{"formula": "ordered Mg₀.₅Cd₀.₅As₂", "sg": "F222", "xc": "r2SCAN meta-GGA", "theoretical band gap [eV]": 1.22}
{"formula": "ZnP2", "sg": "P41212", "xc": "r2SCAN+rVV10", "theoretical band gap [eV]": 1.60, "experiment": "band gap 2.21 eV (optical spectra)"}
{"formula": "In5Os(BO3)6", "sg": "P-3", "xc": "HSE06 hybrid DFT", "theoretical band gap [eV]": 2.26}
{"formula": "SnCl₂F₂", "sg": "I4₁/a", "xc": "r2SCAN meta-GGA", "theoretical band gap [eV]": 3.00}
{"formula": "ordered In₀.₅Ga₀.₅Te₀.₅Se₀.₅", "sg": "P6₃mc", "xc": "HSE06 hybrid DFT", "theoretical band gap [eV]": 1.15}
{"formula": "InPO₄", "sg": "Pnma", "xc": "HSE06 hybrid DFT", "theoretical band gap [eV]": 4.88, "experiment": "InPO4 (orthorhombic, Cmcm): band gap 4.5 eV"}
{"formula": "La₂HgO₂Te₂", "sg": "P4₂/nmc", "case": "start: r²SCAN", "xc": "GW (G₀W₀@r2SCAN)", "theoretical band gap [eV]": 1.82}
{"formula": "SnNbS₂", "sg": "P6₃/mmc", "xc": "r2SCAN+rVV10", "theoretical band gap [eV]": 0.00}